Simulation summary

Crystal  Symmetry  Case  Method  Remark  Result  experiment
monoclinic InSe  C2/m  two-dimensional (2D) nanosheet, layer count 2  HSE06@PBE  -  calculated band gap 2.10 eV  InSe (gamma, layered, R3m): optical gap 1.9 eV (few layers, 2 layers, photoluminescence)
GeSiO4  P21/c  (010) surface, 8.7 Å film  PBE  -  calculated smallest direct gap 2.804 eV  -
monoclinic ordered Hf₀.₅Ti₀.₅O₂  C2/m  -  CHGNet 0.3.0+D3(BJ) (machine-learned potential)  -  volume 13.2 Å³/atom  -
trigonal Ga₃AsSb₂  P3m1  S_Sb (site 1 of 2), in-plane biaxial strain of +3%, (0001) orientation (pseudocubic {111}), 1-in-8 substitution  r2SCAN  doubtful: it includes the strain energy of another functional's geometry  substitution energy 0.08 eV  -